{"formula": "CsLuGaF7", "sg": "Amm2", "xc": "r2SCAN", "remark": "doubtful", "hole effective mass (harmonic mean over directions) [mₑ]": 3.804}
{"formula": "Ta6TeS3", "sg": "Amm2", "xc": "vdW-DF3-opt2", "ΔEf [eV atom⁻¹]": -0.61}
{"formula": "Ca6InGaO2", "sg": "Fm-3m", "xc": "WC", "D(E) averaged from about 0.2 eV below to about 0.2 eV above EF [states/eV per atom]": 0.736}
{"formula": "ZrGe2O6", "sg": "P-31m", "xc": "PBEsol", "ΔEf [eV atom⁻¹]": -2.31}
{"formula": "TiGeTe", "sg": "P4/nmm", "xc": "MACE-MPA-0 (machine-learned potential)", "wavenumber of the lowest-lying optical phonon at the Brillouin zone centre (negative if imaginary) [cm^-1]": 103.4}
{"formula": "SbPO2F6", "sg": "P-1", "xc": "r²SCAN+D3(BJ)", "wavenumber of the lowest-lying optical phonon at the Brillouin zone centre (negative if imaginary) [cm^-1]": 37.50}
{"formula": "Zr3SiSe", "sg": "Cmcm", "case": "+2.4% biaxial strain in the (001) plane", "xc": "PBEsol", "D(E) averaged from about 0.2 eV below to about 0.2 eV above EF [states/eV per atom]": 0.709, "total energy per atom referenced to zero strain [meV/atom]": 11.14, "avg. in-plane stress (+ = tension) [GPa]": 3.193}
{"formula": "kawazulite (Bi2Te2Se)", "case": "+3% uniaxial strain along [1-100], other dimensions held", "xc": "rVV10", "remark": "without LO-TO splitting", "highest-frequency Γ mode without LO–TO splitting [cm^-1]": 137, "experiment": "unstrained Bi2Te2Se (ordered tetradymite, quintuple layers Te-Bi-Se-Bi-Te, R-3m): highest zone-centre phonon 154.6 cm⁻¹ (single crystal, 10 K, Raman scattering)"}
{"formula": "zinc gallium sulfide", "sg": "P-42m", "xc": "AM05", "remark": "without LO-TO splitting", "highest-frequency Γ mode without LO–TO splitting [cm^-1]": 342}
{"formula": "LaSe2Cl2", "sg": "C2/m", "xc": "HSE06+D3(BJ)", "theoretical band-gap energy [eV]": 0.88}
{"formula": "aluminium orthovanadate", "sg": "F-43m", "xc": "PBEsol", "Poisson's ratio (Voigt–Reuss–Hill average)": 0.392, "polycrystalline longitudinal sound velocity [km s⁻¹]": 8.341, "transverse elastic wave velocity in the polycrystal [km s⁻¹]": 3.510, "θD^el [K]": 428.0}
{"formula": "Pd3In", "sg": "R-3m", "xc": "PET-MAD-S 1.6 (machine-learned potential)", "cell volume per atom [Å3/atom]": 16.0}